Calculations on trigonal Hf1 Se6 Ti1 Zr1 (space group P312, no. 149) ((0001) in-plane biaxial strain of +1%) with HSE06+D3 yield an a of 6.446 Å, a c lattice constant of 6.246 Å, a D<sub>calc</sub> of 5.848 g/cm^3, a nearest-neighbor distance averaged over all atoms of 2.596 Å, a smallest first-neighbour distance of zirconium of 2.679 Å and a maximum distance from Zr to its first-shell neighbors of 2.679 Å.
Calculations on tetragonal Al9 Ni1 Ru2 Ta4 (space group P4mm, no. 99) with r²SCAN yield an a of 3.902 Å, a c lattice constant of 15.89 Å, a D<sub>calc</sub> of 8.426 g/cm^3, a nearest-neighbor distance averaged over all atoms of 2.720 Å, a smallest first-neighbour distance of tantalum of 2.648 Å and a maximum distance from Ta to its first-shell neighbors of 2.951 Å.
Calculations on trigonal Ga1 In1 P2 (space group P3m1, no. 156) ((0001) in-plane biaxial strain of +1.5%) with HSE yield an a of 4.062 Å, a c lattice constant of 19.64 Å, a D<sub>calc</sub> of 4.373 g/cm^3, a nearest-neighbor distance averaged over all atoms of 2.440 Å, a smallest first-neighbour distance of gallium of 2.367 Å and a maximum distance from Ga to its first-shell neighbors of 2.455 Å.
With r²SCAN, we obtain for hexagonal As1 Ca2 Cu2 Sb1 (space group P-6m2, no. 187) an a of 4.310 Å, a c lattice constant of 8.102 Å, a D<sub>calc</sub> of 5.147 g/cm^3 and a nearest-neighbor distance averaged over all atoms of 2.711 Å.
Calculations on tetragonal Al1 Ni4 Si3 Y2 (space group P-4m2, no. 115) ((001) in-plane biaxial strain of -1.6%) with r²SCAN yield an a of 3.885 Å, a c lattice constant of 9.768 Å, a D<sub>calc</sub> of 5.899 g/cm^3, a nearest-neighbor distance averaged over all atoms of 2.446 Å, a smallest first-neighbour distance of nickel of 2.296 Å and a maximum distance from Ni to its first-shell neighbors of 2.363 Å.
With r²SCAN, we obtain for Ca2Ir3As4 (space group P4mm) (+0.75% uniaxial strain along [001]) an a of 4.146 Å, a c lattice constant of 10.03 Å, a D<sub>calc</sub> of 9.215 g/cm^3, a nearest-neighbor distance averaged over all atoms of 2.595 Å, a smallest first-neighbour distance of arsenic of 2.387 Å and a maximum distance from As to its first-shell neighbors of 2.529 Å.
With r²SCAN, we obtain for V11Co (space group Immm) (-1.2% uniaxial strain along [001]) an a of 4.274 Å, a unit-cell parameter b of 5.938 Å, a c lattice constant of 12.16 Å, a D<sub>calc</sub> of 6.665 g/cm^3, a nearest-neighbor distance averaged over all atoms of 2.499 Å and a smallest first-neighbour distance of vanadium of 2.496 Å.
With HSE, we obtain for cubic H6 Rb2 Si1 (space group Fm-3m, no. 225) ((111) in-plane biaxial strain of -3%) an a of 8.045 Å, a D<sub>calc</sub> of 2.620 g/cm^3, a nearest-neighbor distance averaged over all atoms of 1.875 Å, a smallest first-neighbour distance of rubidium of 2.829 Å, a maximum distance from Rb to its first-shell neighbors of 2.939 Å and a relative change in the (111) interplanar spacing of 2.139 %. When unstrained H6 Rb2 Si1 (Fm-3m) is measured, a = 8.157 Å (powder X-ray diffraction).